Lu4S5O [C2]
functional: r2SCAN meta-GGA
mass per unit volume: 6.721 g cm⁻³
average distance from each atom to its closest neighbor: 2.456 Å
unit-cell parameter a: 11.42 Å
length of lattice vector b: 6.462 Å
lattice constant c: 6.793 Å
β (conventional cell): 120.3 °

NiPtO4 [P2/m]
functional: DFT (PBE)
remark: doubtful: it includes the strain energy of another functional's geometry
enthalpy of mixing ΔH_mix from the P-3m1 end members NiO2 and PtO2: 18.33 meV per atom

TiAlO3 [R3c]
functional: PBE+U
net magnetic moment μ: 0.20 μ_B/atom

Rb5H4Cl (001) surface [I4/mmm], film 9.3 angstroms in thickness
functional: DFT (PBE)
E_vac − E_VBM: 3.54 eV

In2AlSb3 (11-20) surface [P3m1], film 9.1 angstroms in thickness
functional: LAK
electron affinity (EA): 3.73 eV

nickel cobalt sulfide [I4_1/amd]
functional: DFT (PBE)
unit-cell parameter a: 6.606 Å
lattice constant c: 9.342 Å

Mn3Ir [P6_3/mmc]
functional: r2SCAN meta-GGA
density of electronic states g(E) within roughly 0.4 eV on either side of the Fermi level: 1.022 states/eV per atom

fluorite-type strontium fluoride (111) surface, film 10.2 angstroms in thickness
functional: HSE06@PBE
E_vac − E_VBM: 9.47 eV
measured: SrF2 (Fm-3m): ionisation energy = 10.96 eV (printed as work function, counted from valence band top)

2H-vanadium disulfide, 2D slab, 1 monolayer
functional: DFT-LDA
remark: doubtful
workfunction: 6.14 eV

cesium hafnium chloride [Fm-3m]
functional: HSE06@PBE
calculated bandgap: 5.73 eV
measured: optical gap = 5.6 eV (powder, photoluminescence excitation maximum of the intrinsic 375 nm emission)

TiRuO4 [Cmmm]
functional: HSE06 hybrid DFT
largest atomic spin magnetic moment: 1.217 μ_B

CuAu-I-type Ga2SbAs
functional: DFT (PBEsol)
Debye temperature from elastic constants: 285.7 K

AlGa3O6 [R3]
functional: HSE06@PBE
calculated bandgap: 4.66 eV
measured: Al0.5Ga1.5O3 (alloy, monoclinic beta, C2/m): band gap = 5.15 eV (film, XPS energy loss onset)

TaTiC2 [P4/mmm]
functional: DFT (PBE)
unit-cell parameter a: 3.123 Å
lattice constant c: 4.408 Å
mass per unit volume: 9.767 g cm⁻³
average distance from each atom to its closest neighbor: 2.204 Å
shortest interatomic distance d_min: 2.204 Å

HfSnGeSiO8 [C2]
functional: MACE-MPA-0 (machine-learned potential)
remark: doubtful: the cell and its end members may not have kept one structure
enthalpy of mixing ΔH_mix from the C2 end members Sn2GeSiO8 and Hf2GeSiO8: 4.897 meV per atom

MnCoNi6 [P4/mmm], N_i (q = 0), 32 atoms per supercell, pure elements as reference
functional: DFT (PBEsol)
E_form: 0.32 eV

Nb2CS2 [R-3m], Cl_S, 1 in every 14 substituted
functional: r2SCAN+D3(BJ)
substitution energy: -0.57 eV

CdHgS2 (11-20) surface [R3m], film 6.2 angstroms in thickness
functional: DFT (PBEsol)
calculated E_g^dir: 1.277 eV

HfZrCu2Si4 [P4mm], N_i (q = 0), 32 atoms per supercell, pure elements as reference
functional: PET-OMat-S (machine-learned potential)
E_form: 0.17 eV

PbSiC2 [P3m1]
functional: r2SCAN meta-GGA
compression modulus: 147 GPa

KAuS [Cmcm]
functional: PET-OMAD-S (machine-learned potential)
E_form: -0.72 eV per atom

CoCrS2Br2, Vac_Co (q = 0) in a sheet, calculated in a cell of 36 atoms
functional: DFT (PBE)
remark: doubtful
workfunction: 5.64 eV

Zn2HfO4 [Fd-3m], Vac_Zn (q = 0), calculated in a cell of 28 atoms
functional: DFT (PBE)
total spin moment m_s of the cell: 1.998 μ_B
largest atomic spin magnetic moment: 0.147 μ_B

Al2Cl3F3 [Fmmm]
functional: SevenNet-l3i5 (machine-learned potential)
G_H: 46.23 GPa
modulus of elasticity (Hill average): 114.5 GPa
maximum zone-centre phonon frequency ω_max of the modelled cell: 545.6 cm-1
ν_H: 0.238
longitudinal sound velocity v_l (polycrystalline): 7.242 km s⁻¹
polycrystalline shear wave velocity: 4.246 km s⁻¹

4H-silicon carbide (10-10) surface [P6_3mc], H-passivated thin film, t = 10.7 Å
functional: PET-OMat-S (machine-learned potential)
surface energy γ relative to the bulk crystal and gas-phase H2: -0.171 J/m²

LaY3O6 (11-20) surface [P3m1], film 3.7 angstroms in thickness
functional: HSE06+D3(BJ)
electron affinity (EA): 1.33 eV

In3AsSb2 [I-4m2], (100) surface, 4.5 Å film
functional: DFT (PBEsol)
surface energy per unit area: 0.40 J/m²

WPCl, 2D slab
functional: DFT (PBEsol)
unit-cell parameter a: 3.113 Å
distance between the outermost atomic planes: 3.351 Å

GaAlPSb [P3m1]
functional: DFT (PBE)
unit-cell parameter a: 4.142 Å
lattice constant c: 6.847 Å
mass per unit volume: 4.071 g cm⁻³
average distance from each atom to its closest neighbor: 2.473 Å
shortest interatomic distance d_min: 2.391 Å

AgCu [C2/m]
functional: r2SCAN meta-GGA
shortest interatomic distance d_min: 2.486 Å

Ni4AuCuSn2 [R-3m], Vac_Au (q = 0), calculated in a cell of 32 atoms
functional: DFT (PBEsol)
density of electronic states g(E) within roughly 0.4 eV on either side of the Fermi level: 0.555 states/eV per atom

TaWS4 [Pmma], sheet, 2 layers
functional: PBE+D3(BJ)
density of electronic states g(E) within roughly 0.2 eV on either side of the Fermi level: 0.424 states/eV per atom